[r2SCAN+rVV10] beryllium diphosphide (BeP2) [Pna21]: mass per unit volume = 2.41 g/cm^3, E_coh per atom = 4.03 eV atom⁻¹ [experiment: BeP2 (phase not stated): density 2.49 g/cm³]
[r²SCAN] Ni3Pt4 [Immm]: maximum local moment m_max = 0.99 μ_B, magnetisation μ0M = 0.52 T, absolute spin polarisation at the Fermi level = 63 %, FM stabilisation energy against the most favourable competing order = 16 meV per magnetic atom
[GGA-PBEsol] Ni6PtGa [P4/mmm], (113) slab: workfunction = 5.03 eV
[r²SCAN] ordered Sc0.8In0.2N [R-3m]: calculated Eg^dir = 1.79 eV
[r²SCAN] TiNb3N4 [Pm-3m], (310) slab (remark: perhaps lowered by a distortion): surface energy σ = 1.66 J/m^2
[r²SCAN] Y11Ti9N20 [P3], without spin polarization: atomic volume = 12.8 Å³ per atom
[r2SCAN+rVV10] Bi3NbO5 [P21/c]: mass per unit volume = 8.57 g/cm^3, energy above the convex hull of competing phases = 61 meV per atom, E_coh per atom = 4.95 eV atom⁻¹, total DOS at the Fermi energy = 0.08 per eV per atom
[r²SCAN] ZrTi2N4 [Cmcm]: mass per unit volume = 5.56 g/cm^3, energy above the convex hull of competing phases = 12 meV per atom, E_coh per atom = 6.62 eV atom⁻¹, total DOS at the Fermi energy = 0.06 per eV per atom
[r²SCAN] Sr5CoP4 [P-1] (remark: the magnetic order is undecided): net magnetic moment μ = 0.08 μB/atom
[r2SCAN+rVV10] 1T-NbTe2 [P-3m1]: mass per unit volume = 7.09 g/cm^3, energy above the convex hull of competing phases = 33 meV per atom, E_coh per atom = 4.44 eV atom⁻¹, total DOS at the Fermi energy = 0.57 per eV per atom [experiment: NbTe2 (C2/m): density 7.6 g/cm³]
[a Pourbaix diagram (r2SCAN+rVV10, with tabulated energies of ions and oxides)] MgSO3·5H2O [P1], pH: 7: Gibbs free energy relative to the stable Pourbaix phases at 1.23 V and pH 7 = 0.15 eV atom⁻¹, proportion of atoms other than O and H forming aqueous or gaseous species at 1.23 V and pH 7 = 100 %, PBR based on oxygen-containing solid products (pH 7, 1.23 V) = 0.0
[r²SCAN] ZnTaN2 [Pmma]: mass per unit volume = 8.74 g/cm^3, energy above the convex hull of competing phases = 150 meV per atom, E_coh per atom = 5.50 eV atom⁻¹, total DOS at the Fermi energy = 0.07 per eV per atom
[r²SCAN] Ta4N [I4/mmm]: net magnetic moment μ = 0.00 μB/atom
[r²SCAN] Zr5B3 [P-6m2]: formation energy from the elements = -0.59 eV atom⁻¹
[r²SCAN] Ge2Sb [R-3m], (0001) slab: IP = 5.02 eV
[HSE] sodium sulfate-II: calculated band gap Eg = 7.19 eV
[r²SCAN] perovskite CaNbO3, (112) slab: workfunction = 2.97 eV
[HSE] Na3ZnSn(PO4)3 [Cc]: atomic volume = 12.7 Å³ per atom
[r2SCAN+rVV10] Bi2IrTe5 [P-3]: net magnetic moment μ = 0.00 μB/atom
[r2SCAN+rVV10] Ni3In2Bi5 [P4/mmm]: calculated band gap Eg = 0.00 eV
[r²SCAN] RbTlBiF6 [P21/c], (100) slab: IP = 6.77 eV
[r²SCAN] Cr2Zn [P-3m1]: net magnetic moment μ = 0.00 μB/atom
[r²SCAN] Ta2Co3Si [P63/mmc]: mass per unit volume = 12.55 g/cm^3, energy above the convex hull of competing phases = 14 meV per atom, E_coh per atom = 6.19 eV atom⁻¹, total DOS at the Fermi energy = 0.91 per eV per atom
[r²SCAN] MnFeSc2O6 [P31m], (10-10) slab: surface energy σ = 1.18 J/m^2
[r2SCAN+rVV10] Bi2ZrO5 [P42]: formation energy from the elements = -2.23 eV atom⁻¹
[r²SCAN] Sr2B [P2/m] (remark: the magnetic order is undecided): maximum local moment m_max = 0.05 μ_B, magnetisation μ0M = 0.02 T, absolute spin polarisation at the Fermi level = 25 %
[r2SCAN+rVV10] In2BiSe [R-3m], without spin polarization: formation energy from the elements = -0.25 eV atom⁻¹
[GGA-PBEsol] ScFeAl [Imma]: elastic shear modulus = 65 GPa, Young's modulus E = 164 GPa
[r²SCAN] PbPdSe [P213]: atomic volume = 22.4 Å³ per atom
[r²SCAN] LiGaSi2 [Imm2]: mass per unit volume = 3.15 g/cm^3, E_coh per atom = 3.57 eV atom⁻¹
[r²SCAN] LaMoO3 [Pnma], (001) slab: surface energy σ = 1.47 J/m^2
[r²SCAN] CuMgOF2 [P2/m]: mass per unit volume = 4.44 g/cm^3, E_coh per atom = 4.56 eV atom⁻¹